Simulation summary

| Crystal | Symmetry | Case | experiment | Functional | Remark | Result |
|---|---|---|---|---|---|---|
| CaGa₂SiN₄ | I4̄2m | at 6 GPa | - | GGA-PBEsol | - | softest optical mode frequency at q = 0 (negative if unstable) 194.8 cm-1; one-third of the trace of the high-frequency dielectric tensor 5.874; orientationally averaged refractive index in the long-wavelength limit 2.424 |
| Ca₃GaO | Pm3̄m | +1.6% biaxial strain in the (001) plane | - | HSEsol | doubtful: the k-mesh, or the interpolation on it, may be too coarse; without LO-TO splitting | highest phonon wavenumber at q = 0 (without LO–TO splitting) 322 cm-1 |
| W₄Ru | I4/mmm | - | - | MACE-MPA-0 (machine-learned potential) | - | average volume per atom 15.5 Å3/atom |
| Na2LiMoF6 | Fm-3m | - | - | HISS | - | average volume per atom 12.7 Å3/atom |
| WPd₂ | Immm | +2% biaxial strain in the (001) plane | - | r²SCAN | - | longest Pd–X distance (X = first-shell neighbor) 2.807 Å; lattice strain Δd/d0 of the (001) planes -1.317 % |
| Sc₂GaP | R3̄m | - | - | HSE | - | average volume per atom 20.2 Å3/atom |
| CsScCdF₆ | P312 | - | - | PET-MAD-S 1.6 (machine-learned potential) | - | softest optical mode frequency at q = 0 (negative if unstable) 61.04 cm-1 |
| CuCd₂InSe₄ | Cm | +1% biaxial strain in the (010) plane | - | r²SCAN | - | average volume per atom 26.9 Å3/atom |
| CoCu2Ni | C2/m | - | - | HSE | - | magnetization M 0.72 μB per atom |
| CuAu-ordered InGaP2 | P-4m2 | -1% uniaxial strain along [001] | unstrained InGaP2 (alloy, F-43m): band gap = 1.9 eV (295 K) | LDA | - | computed minimum direct energy gap 0.747 eV |
| ScIn₃BN₅ | R3m | - | - | GGA-PBEsol | - | hole effective mass (harmonic mean over directions) 0.455 m_e |
| MgCdZn2Te2Se2 | C2 | - | - | r²SCAN+D3(BJ) | doubtful: it includes the strain energy of another functional's geometry | ΔH_mix relative to MgCdZn₂Te₄ (I4̄2m) and MgCdZn₂Se₄ (I4̄2m) 10.95 meV/atom |
| CaZnOSe | P6₃mc | on the lattice of CaZnOS | - | SevenNet-0+D3(BJ) (machine-learned potential) | - | softest optical mode frequency at q = 0 (negative if unstable) 58.34 cm-1 |
| TiMoInC | P6₃mc | - | - | GGA-PBEsol | - | electronic density of states near the Fermi level (within about 0.2 eV) 0.403 states/eV per atom; VRH shear modulus G 109.0 GPa; E_VRH 268.6 GPa; second-order elastic constant C11 317.4 GPa; second-order elastic constant C12 85.93 GPa; second-order elastic constant C13 102.5 GPa |
| LiScPb₂O₆ | R3 | +1.6% uniaxial strain along [11-20], other dimensions held | - | r²SCAN+rVV10 | - | strain energy per atom 1.991 meV/atom; uniaxial normal stress (compression negative) 3.174 GPa |
| AuGaTeSe | I212121 | - | - | HSE | - | average volume per atom 27.4 Å3/atom |
| IrRu | R3̄m | - | - | r²SCAN | - | ab-plane ρ × λ 3.872 10⁻¹⁶ Ω m²; out-of-plane (c-axis) ρλ product 4.289 10⁻¹⁶ Ω m² |
| Rh₃Al | P4/mbm | on the lattice of Pd3Al | - | LDA | - | electronic density of states near the Fermi level (within about 0.4 eV) 0.989 states/eV per atom |
| ordered Hf₀.₅Zr₀.₅RhAs | P4̄m2 | - | - | PET-OMat-S (machine-learned potential) | - | average volume per atom 18.8 Å3/atom |
| AgSbSe | Pnma | - | - | SOGGA | - | ΔHf -0.01 eV atom⁻¹ |
| ordered K₀.₅Na₁.₅CuAs | Pm | - | - | HSE | - | calculated density 3.457 g/cm^3; average distance from each atom to its closest neighbor 2.723 Å; unit-cell parameter a 5.692 Å; unit-cell edge length b 5.429 Å; c-axis length 6.146 Å; angle β between the conventional lattice vectors a and c 103.2 deg |
| Mn₂OSe | I4̄2d | - | - | TPSSh | not the ground state | largest single-site spin moment (m_max) 4.499 Bohr magnetons |
| ordered Al₀.₅In₀.₅O | I4mm | +2% uniaxial strain along [110] | - | r²SCAN | without LO-TO splitting | highest phonon wavenumber at q = 0 (without LO–TO splitting) 625 cm-1 |
| ordered Rb₀.₅Na₀.₅ZnP | P3̄m1 | - | - | LDA | - | average volume per atom 21.4 Å3/atom |